Within DFT-PBEsol, a neutral Al vacancy in Cs2Al2P2O9 (P-1) (45-atom cell) is found to have a total spin moment ms of the cell of 3 Bohr magnetons and a maximum atom-resolved spin moment of 0.705 Bohr magnetons. Within DFT-r2SCAN, Sn substituting for Li (site 1 of 3) in Li7TaO6 (R3) (1 in 14) is found to have a total spin moment ms of the cell of 1 Bohr magnetons and a maximum atom-resolved spin moment of 0.194 Bohr magnetons. Within r²SCAN+rVV10, the (010) surface of PdNiSn4 (P21/c) (10.4 Å film) (remark: doubtful: the cells may differ in a second way, such as a distortion that only some of them made, so their differences needn't come from the stated change) is found to have a workfunction of 4.39 eV. WHfTe2S2 (Cm) was studied in rev-vdW-DF2 (remark: doubtful: it includes the strain energy of another functional's geometry), where its formation energy referenced to the Cm phases of WHfTe4 and WHfS4 equals -16.66 meV atom⁻¹. A carbon atom occupying a boron lattice site in CaPt3B (P-6m2) (1 of 6 replaced) was studied in PET-OMAD-S (machine-learned potential), where its ΔE_sub equals 2.67 eV. Within DFT-PBEsol, MgSbSe2I (C2/m) (remark: without LO-TO splitting) is found to have a highest optical phonon frequency at Γ of 273 1/cm. Neutral lithium in an interstitial position in Zr2VS4Te2 (Cm) (calculated in a cell of 27 atoms) was studied in DFT-r2SCAN, where its electronic DOS in a window of about ±0.4 eV centered on the Fermi energy equals 0.317 states/eV per atom, its spin polarisation of the electronic states near the Fermi level equals 61.12 %, its total spin moment ms of the cell equals 4.999 Bohr magnetons and its maximum atom-resolved spin moment equals 1.650 Bohr magnetons. Within DFT-r2SCAN, a gold atom occupying a platinum lattice site in Pt2CuGa (P4/mmm) (25% Au doping) is found to have an electronic DOS in a window of about ±0.4 eV centered on the Fermi energy of 0.244 states/eV per atom. A sheet of VSe5 (Cmcm) (2 layers) was studied in PBEsol+DMFT, where its theoretical energy band gap equals 0.00 eV. CrFeSi (F-43m) was studied in DFT-r2SCAN, where its theoretical electronic gap between occupied and empty levels equals 0.000 eV. gallium nitride (P-6m2) was studied in mTASK, where its theoretical energy band gap equals 2.51 eV. Experiment gives GaN (wurtzite, P63mc) a band gap of 3.5 eV. Within BLYP, BaMgS2O8 (R-3) is found to have a theoretical largest eigenvalue gap in the neighborhood of the Fermi level of 6.391 eV and a theoretical electronic gap between occupied and empty levels of 6.391 eV. Within DFT-PBEsol, NdSbTe (P4/nmm) is found to have a lattice constant a of 4.311 angstrom, a unit-cell edge length c of 9.163 angstrom, a density of 7.676 g/cm^3, a mean nearest-neighbour (NN) spacing of 3.118 angstrom and a minimum interatomic distance of 3.048 angstrom. As measured, it has a = 4.312, c = 9.371 Å. Nb3Ir5 (Amm2) was studied in DFT-PBEsol, where its enthalpy of formation equals -0.54 eV atom⁻¹. Within DFT-r2SCAN, Pb3MgZnSn3S8 (Cm) (remark: doubtful: it includes the strain energy of another functional's geometry) is found to have a formation energy referenced to the Cm phases of Pb3Mg2Sn3S8 and Pb3Zn2Sn3S8 of 20.56 meV atom⁻¹. An atomically thin sheet of Hf3SnSe6Te2 (Cm) (1 monolayer) was studied in r²SCAN+D3(BJ), where its enthalpy of formation equals -1.04 eV atom⁻¹.